## Hg4MgS3Te2 [R3m]
r²SCAN results
energy of formation: -0.35 eV per atom

## LaLuCu2O2Se2 [P4mm]
PBEsol results
remark: without LO-TO splitting
top optical phonon: 489 cm⁻¹

## IrRu2Si3 [P4/mmm]
HSEsol results
density of states within about 0.2 eV of the Fermi level: 0.312 states/eV per atom

## 3R-WS2, under uniaxial strain of +2.4% in the [1-100] direction
PET-OMAD-S+D3(BJ) (machine-learned potential) results
mean lattice thermal conductivity at 300 K: 110.3 W/(m K)
lattice thermal conductivity across the c axis at 300 K: 162.1 W/(m K)
lattice thermal conductivity along the c axis at 300 K: 6.596 W/(m K)
mean lattice thermal conductivity at 300 K with a single isotope of each element: 140.7 W/(m K)
observed: unstrained WS2 (P63/mmc): thermal conductivity = 53 W/(m K) (bilayer), thermal conductivity = 124 W/(m K) (in the basal plane, 295 K), thermal conductivity = 2.9 W/(m K) (along c, 295 K, frequency-domain thermoreflectance)

## L21 InAu2Y
r²SCAN results
lowest optical phonon at the zone centre (negative if imaginary): 66.23 cm⁻¹
electron-phonon coupling constant λ: 0.777
electrons' mean free path at 300 K: 5.570 nm

## Li2CdI4 [P-42m], +2.4% biaxial strain in the (001) plane, other dimensions held
LDA results
lowest optical phonon at the zone centre (negative if imaginary): 38.51 cm⁻¹
mean electronic relative permittivity: 3.983
long-wavelength refractive index (mean over directions): 1.996
birefringence (extraordinary less ordinary index): -0.007

## CuGeNS [P6_3mc]
BEEF-vdW results
remark: without LO-TO splitting
top optical phonon: 1003 cm⁻¹

## inverse perovskite InLa3O, under uniaxial strain of +0.75% in the [110] direction
r²SCAN results
density of states within about 0.2 eV of the Fermi level: 0.591 states/eV per atom
energy relative to the unstrained cell: 0.469 meV/atom
uniaxial stress, positive in tension: 0.739 GPa